DFT results

| Crystal | Space group | System | experiment | Theory | Remark | Result |
|---|---|---|---|---|---|---|
| Sn₂Hg₂Sb₃P | C2, no. 5 | temperature: 300, mass of: Hg, mass: 112.4 | - | Boltzmann equation in r2SCAN+rVV10, with Hg's mass set to 112.4 | without scattering by electrons; metallic, and in good metals electrons carry most of the heat; the lattice part leaves out scattering by electrons, so may be too high | b-axis lattice thermal conductivity at 300 K (BTE, r2SCAN) with the atomic mass of one element changed 1.05 W/mK; κ_ph ∥ c (300 K, phonon BTE, DFT-r2SCAN, modified mass for one element) 1.01 W/mK |
| Mo₂Nb₂Ta | Cmcm, no. 63 | (010) facet | - | r2SCAN | - | surface energy per unit area 2.61 J/m² |
| Ba3AlAs3 | Cmce | - | - | HSE06 | - | theoretical VBM–CBM gap 1.27 eV |
| MgBi₄Te₇ | P3̄m1, no. 164 | (101̄4) facet | - | r2SCAN | - | surface energy per unit area 0.31 J/m² |
| HoCd3Pb | Cmmm | (151) surface | - | r2SCAN | - | surface energy per unit area 0.70 J/m² |
| chalcopyrite GaAgTe₂ | - | - | - | r2SCAN with the gap of HSE06, with independent particles | - | film extinction coefficient at 365 nm 1.18; n_film(365 nm) 3.03 |
| BaMg2P2 | P-3m1 | (20-21) surface | - | r2SCAN | - | surface energy per unit area 0.68 J/m² |
| Be₂MgSe₃ | Cc, no. 9 | - | - | r2SCAN+rVV10 | - | ρ_calc 3.91 g/cm3; formation energy with respect to competing phases 56 meV/atom; cohesive energy per atom 4.01 eV per atom |
| beta-TiAl₂O₅ | - | - | - | HSE06 | - | net spin moment 0.00 Bohr magnetons per atom |
| Sc₅AsS₄ | Immm, no. 71 | - | - | r2SCAN | - | signed spin polarisation of the current (majority +, minority −) 0.00 %; ω_p,min over all directions 4.89 eV; maximum directional plasma frequency ω_p,max 5.90 eV; product of bulk resistivity and electron mean free path 11.9 10⁻¹⁶ Ω m²; ρλ figure of merit along the optimum axis 9.8 10⁻¹⁶ Ω m²; resistivity scaling figure of merit ρ_0 × λ (worst axis) 13.6 10⁻¹⁶ Ω m² |
| Sc₂N | I4₁/amd, no. 141 | - | - | r2SCAN | - | ratio of the second-largest to the largest principal plasma energy 0.87; fraction of incident solar radiation absorbed by a flat surface 61 %; luminous transmittance in daylight (10 nm film) 45 %; plasmonic FOM (−Re ε/Im ε) at 633 nm 0.00; optical reflectivity at a wavelength of 633 nm 33 %; polarization contrast in reflectance at 633 nm 7 points |
| alpha-quartz GeO₂ | - | - | band gap 6.6 eV (hexagonal, quartz type) | HSE06 | - | theoretical VBM–CBM gap 5.48 eV |
| In₂SbTe | P4/mmm, no. 123 | - | - | Eliashberg theory (on r2SCAN's linear response, with PBEsol's spin-orbit correction) | - | clean-limit coherence length (r2SCAN, with any SOC correction) 436 nm; r2SCAN λ⟨ω²⟩ with spin-orbit correction where applied 67 meV²; logarithmic average phonon frequency ω_log in r2SCAN, including any spin-orbit correction 9.2 meV |
| CuLiO | I4/mmm, no. 139 | temperature: 300 | - | Boltzmann equation in the hybrid HSE06 | - | direction-averaged lattice thermal conductivity κ_lat at 300 K from the HSE06 phonon BTE 7.10 W/mK; smallest principal value of the HSE06 BTE lattice thermal conductivity tensor at 300 K 6.02 W/mK; max-to-min anisotropy ratio of the phonon thermal conductivity at 300 K from HSE06 BTE calculations 1.27; average phonon linewidth as a percentage of frequency at 300 K from a BTE calculation at the HSE06 level 2.70 %; off-diagonal share of the lattice thermal conductivity at 300 K in an HSE06 BTE calculation 4.32 % |
| TaInCa₂O₆ | P2₁/c, no. 14 | (111) facet | - | r2SCAN | - | surface energy per unit area 1.38 J/m² |
| Nb₄N₅ | I4/m, no. 87 | - | volume 11.28 Å³/atom (diffraction) | r2SCAN | - | atomic volume 11.2 Å³/atom |
| TeSO₄ | Cc, no. 9 | - | - | r2SCAN+rVV10 | - | atomic volume 14.4 Å³/atom |
| PbGeO₃ | R3̄, no. 148 | temperature: 300, mass of: Pb, mass: 118.7 | - | Boltzmann equation in r2SCAN+rVV10, with Pb's mass set to 118.7 | - | share of κ_lat due to interband phonon tunnelling at 300 K (r2SCAN, Boltzmann equation, mass substitution on one element) 1.75 %; 4-phonon to total scattering rate ratio τ_4ph⁻¹/τ_tot⁻¹ for heat-carrying modes with one element's mass rescaled (phonon BTE, r2SCAN, 300 K) 2.6 %; mean free path above which phonons carry half of the heat at 300 K (Boltzmann transport equation, r²SCAN, altered mass for one element) 97.1 nm; BTE-calculated LTC along the a axis at 300 K using r2SCAN with one element assigned a different mass 20.27 W/mK; b-axis lattice thermal conductivity at 300 K (BTE, r2SCAN) with the atomic mass of one element changed 20.27 W/mK; κ_ph ∥ c (300 K, phonon BTE, DFT-r2SCAN, modified mass for one element) 2.17 W/mK |
| BiMg2VO6 | Cmcm | - | - | HSE06 | - | theoretical E_g^dir 4.69 eV |
| LuMoO4 | P-1 | - | - | r2SCANh | - | theoretical VBM–CBM gap 1.76 eV |
| AuRhBa₂ | Amm2, no. 38 | - | - | r2SCAN+rVV10 | - | signed spin polarisation of the current (majority +, minority −) 0.00 %; rms electron velocity at the Fermi level 4.04 10⁵ m/s; ω_p,min over all directions 1.34 eV; product of bulk resistivity and electron mean free path 72.4 10⁻¹⁶ Ω m²; ρλ figure of merit along the optimum axis 45.6 10⁻¹⁶ Ω m²; resistivity scaling figure of merit ρ_0 × λ (worst axis) 106.6 10⁻¹⁶ Ω m² |
| SrTe₃O₈ | P4₂/m, no. 84 | - | - | HSE06 | - | theoretical E_g^dir 3.76 eV |
| Li2Ga2GeS6 | Fdd2 | - | - | r2SCAN+rVV10 | - | ρ_calc 2.95 g/cm3; formation energy with respect to competing phases 33 meV/atom; cohesive energy per atom 3.82 eV per atom |
| Ag2BeSiTe4 | I-4 | - | - | AMSET without the carriers' screening of phonons (r2SCAN's bands fitted to HSE06's, with spin-orbit coupling) | - | hole mobility at 900 K (AMSET) 34 cm²/(V s); p-type PF_max (AMSET, 900 K) 21.0 μW/(cm K²); S (AMSET, p = 10¹⁹ cm⁻³, T = 900 K) 416 uV/K; figure of merit zT at 900 K and optimal hole doping, using an assumed value of κ_l 1.05; hole drift mobility along the second-best axis at T = 900 K from AMSET 34 cm²/(V s); inverse hole lifetime due to polar phonons in the impurity-free crystal at 900 K 80.8 per ps |